At the Boltzmann equation in PET-MAD, on a structure that the potential relaxed and DFT didn't level, N2Nb3 [R-3c, #167] (temperature: 300) shows a mean width of the phonons, as a share of their frequency, at 300 K by the Boltzmann equation in a learned potential of 0.20 %, a share of the lattice thermal conductivity that is tunnelling between modes at 300 K by the Boltzmann equation in a learned potential of 0.18 %, a share of the heat-carrying phonons' scattering that is by four-phonon collisions at 300 K by the Boltzmann equation in a learned potential of 17.7 % and a free path beyond which half of the heat is carried at 300 K by the Boltzmann equation in a learned potential of 96.0 nm. At the r²SCAN+rVV10 level, Sc2CoCuSn2 [P3m1] shows a largest atomic moment of 1.50 μB, a magnetisation of 0.00 T, a size of the spin polarisation at Fermi level of 0.00 % and a lead of parallel spins over the best other order of -74 meV per magnetic atom. At the Boltzmann equation in the hybrid HSE06 level, cubic AsB [F-43m, #216] shows a share of the lattice thermal conductivity that is tunnelling between modes at 300 K by the Boltzmann equation in HSE06 of 0.00 %, a ratio of the best direction's lattice thermal conductivity to the worst's at 300 K by the Boltzmann equation in HSE06 of 1.00, a lattice thermal conductivity in its worst direction at 300 K by the Boltzmann equation in HSE06 of 1572.22 W/(m K), a mean width of the phonons, as a share of their frequency, at 300 K by the Boltzmann equation in HSE06 of 0.00 % and a mean lattice thermal conductivity in HSE06 at 300 K of 1572.22 W/(m K). As measured, it has a thermal conductivity of 1200 W/(m K) (300 K). At the r²SCAN's bands fitted to HSE06's (with spin-orbit coupling) level, Li2O2Pt [Immm, #71] shows a band gap of the bands used, in HSE06 with spin-orbit coupling of 3.51 eV.